Cd2GeSe4 (#39) / LDA / density of states within about 0.4 eV of the Fermi level 0.105 states/eV per atom
CsLiHgF6 (#163) / PBEsol / density of states within about 0.4 eV of the Fermi level 0.604 states/eV per atom / energy relative to the P312 order -0.051 meV/atom
Ni8AuPdSn2 (#156) / PBEsol / density of states within about 0.4 eV of the Fermi level 1.187 states/eV per atom
ReNiSn (P-43m), at 15 GPa / r²SCAN / density of states within about 0.4 eV of the Fermi level 0.769 states/eV per atom / spin polarisation near the Fermi level 12.20 % / largest spin moment on one atom 0.610 μB
Sb4S3 (#166), (0001) biaxial strain, ε = -1% / r2SCAN+D3(BJ) / density of states within about 0.4 eV of the Fermi level 0.097 states/eV per atom / energy relative to the unstrained cell 1.474 meV/atom / mean in-plane stress, positive in tension -0.941 GPa
Mn2Ga5 (#127), (110) biaxial strain, ε = +2.4% / r²SCAN / density of states within about 0.4 eV of the Fermi level 0.428 states/eV per atom / spin polarisation near the Fermi level -3.39 % / largest spin moment on one atom 3.232 μB [measured: unstrained Mn2Ga5 (P4/mbm): ordered moment 1.777 μB (for Mn, neutron diffraction)]
Mg3Y3Hg3TlIn2 (#44) / PBEsol / density of states within about 0.4 eV of the Fermi level 0.328 states/eV per atom
TiSn3S7Te (#156) / MS2 / density of states within about 0.4 eV of the Fermi level 0.220 states/eV per atom
InSnCu2 (#187) / r²SCAN / density of states within about 0.4 eV of the Fermi level 0.324 states/eV per atom
NbVO4 (Pmn21) / PBEsol / density of states within about 0.4 eV of the Fermi level 0.503 states/eV per atom / spin polarisation near the Fermi level 62.73 % / shear modulus (Hill average) 45.87 GPa / Young's modulus (Hill average) 118.1 GPa / largest spin moment on one atom 1.402 μB / Poisson's ratio (Hill average) 0.287
La6TiNbBi10 (#162) / WC / density of states within about 0.4 eV of the Fermi level 0.595 states/eV per atom
HfTaNb4B8 (C2/m) / PBEsol / density of states within about 0.4 eV of the Fermi level 0.247 states/eV per atom